Calculated properties

GW (G₀W₀@r2SCAN) predicts that BeGaAsTe (Pmn21) (start: r²SCAN) has a calculated band gap of 2.49 eV.
hybrid DFT (HSE06) predicts that Ba2WO5 (Pnma) has a calculated band gap of 4.27 eV. Experiment gives it a band gap of 3.9 eV (powder, UV-vis diffuse reflectance).